Simulation summary

compound	symmetry	system	expt.	theory	remark	V/N [Å^3/atom]
ScNiBi2	P4/nmm, #129	-	-	r²SCAN	-	22.3
CaLiSeF	P4/nmm, #129	-	-	HSE06	-	17.1
BaAgZn6	P4/mmm, #123	-	-	PET-OMAD-S (machine-learned potential)	-	19.8
CoMn	P3m1	-	-	MEAM (force field)	-	11.6
Nb6MoPd	I4/mmm, #139	under biaxial strain of -1% in the (110) plane	-	GGA-PBEsol	-	16.7
VSe	P63/mmc	-	volume 16.59 Å³/atom (diffraction)	r²SCAN	not the ground state	19.3
cubic K2TeBr6	Fm-3m	-1% uniaxial strain along [001]	unstrained K2TeBr6 (Fm-3m): volume 34.47 Å³/atom (diffraction)	HSE06	-	35.6
B2 AuY	Pm-3m, #221	-	volume 22.54 Å³/atom (diffraction)	GGA-PBEsol	-	22.3